First-principles data

- ZnMn2TiO6 in R3, -0.75% biaxial strain in the (0001) plane: HSE06 lattice constant a 4.989 Å, lattice constant c 14.16 Å, density 5.207 g/cm³, mean distance to the nearest neighbour 1.906 Å, shortest distance from Mn to its first shell of neighbours 1.869 Å, longest distance from Mn to its first shell of neighbours 2.259 Å
- MoOBr2 in C2/m, at 4 GPa: r2SCAN+rVV10 lattice constant a 12.95 Å, lattice constant b 3.746 Å, lattice constant c 6.732 Å, density 5.743 g/cm³, mean distance to the nearest neighbour 2.215 Å, shortest distance from O to its first shell of neighbours 1.873 Å
- MoSTe in P63mc, No. 186: r2SCAN+D3(BJ) lattice constant a 3.346 Å, lattice constant c 13.08 Å, density 6.693 g/cm³, mean distance to the nearest neighbour 2.519 Å
- Ni4PtCoMn4 in P4/m, No. 83, +1% (001) biaxial strain: PBEsol (remark: not the ground state) lattice constant a 5.788 Å, lattice constant c 3.501 Å, density 10.03 g/cm³, mean distance to the nearest neighbour 2.457 Å, shortest distance from Co to its first shell of neighbours 2.446 Å, longest distance from Co to its first shell of neighbours 2.508 Å
- CuLaO3 in R-3c, No. 167, under uniaxial strain of -3% in the [0001] direction: r2SCAN lattice constant a 5.549 Å, lattice constant c 12.78 Å, density 7.325 g/cm³, mean distance to the nearest neighbour 2.052 Å, shortest distance from La to its first shell of neighbours 2.471 Å, longest distance from La to its first shell of neighbours 2.682 Å [experiment: unstrained CuLaO3 (trigonal, R-3c): a = 5.499, c = 13.217 Å]
- Mo2Zr2CN3 in Imm2, No. 44, under uniaxial strain of +1% in the [010] direction: r2SCAN lattice constant a 3.012 Å, lattice constant b 11.64 Å, lattice constant c 5.239 Å, density 7.742 g/cm³, mean distance to the nearest neighbour 2.195 Å, shortest distance from C to its first shell of neighbours 2.123 Å
- AuCsSe2 in P4/mbm, No. 127, P = 0.5 GPa: HSE06 lattice constant a 8.349 Å, lattice constant c 3.744 Å, density 6.207 g/cm³, mean distance to the nearest neighbour 2.795 Å, shortest distance from Au to its first shell of neighbours 2.481 Å, longest distance from Au to its first shell of neighbours 2.481 Å
- HgZn3Mg6S2Te8 in Cm, No. 8, -2% (100) biaxial strain: HSE06 lattice constant a 36.70 Å, lattice constant b 4.315 Å, lattice constant c 7.474 Å, density 4.576 g/cm³, mean distance to the nearest neighbour 2.628 Å, shortest distance from Mg to its first shell of neighbours 2.431 Å
- CTe2 in P42/mnm: r2SCAN+D3(BJ) lattice constant a 6.887 Å, lattice constant c 4.602 Å, density 4.066 g/cm³, mean distance to the nearest neighbour 1.905 Å, shortest distance from C to its first shell of neighbours 1.905 Å, longest distance from C to its first shell of neighbours 1.905 Å
- Cu4Pd in P42/m, No. 84: PBEsol lattice constant a 5.807 Å, lattice constant c 7.157 Å, density 9.924 g/cm³, mean distance to the nearest neighbour 2.525 Å [experiment: a = 5.826, c = 7.328 Å (diffraction)]
- C10H4F3NO2S in P21/c, at 2 GPa: r2SCAN+D3(BJ) lattice constant a 5.756 Å, lattice constant b 21.27 Å, lattice constant c 8.325 Å, density 2.094 g/cm³, mean distance to the nearest neighbour 1.264 Å, shortest distance from F to its first shell of neighbours 1.345 Å [experiment: C10H4F3NO2S (P21/c): a = 6.012 Å (single crystal, 120 K, single-crystal X-ray diffraction, on the paper's own axes)]
- SiGe7 in Cm, No. 8: r2SCAN lattice constant a 14.82 Å, lattice constant b 3.972 Å, lattice constant c 6.880 Å, density 4.966 g/cm³, mean distance to the nearest neighbour 2.428 Å, β of the conventional cell 117.6 °
- HgMn2C in R-3m, No. 166, FM configuration: PBEsol lattice constant a 2.967 Å, lattice constant c 19.24 Å, density 10.95 g/cm³, mean distance to the nearest neighbour 2.179 Å
- RhNi5MnTa in Pmmm, No. 47, under uniaxial strain of -0.8% in the [010] direction: r2SCAN lattice constant a 3.672 Å, lattice constant b 5.095 Å, lattice constant c 5.169 Å, density 10.86 g/cm³, mean distance to the nearest neighbour 2.514 Å, shortest distance from Mn to its first shell of neighbours 2.547 Å
- MoCa2O5 in C2, No. 5: HSE06 lattice constant a 10.49 Å, lattice constant b 4.355 Å, lattice constant c 6.442 Å, density 3.504 g/cm³, mean distance to the nearest neighbour 1.944 Å, β of the conventional cell 124.4 °
- IrCr2 in C2/m, No. 12: PBEsol (remark: doubtful) lattice constant a 9.047 Å, lattice constant c 6.171 Å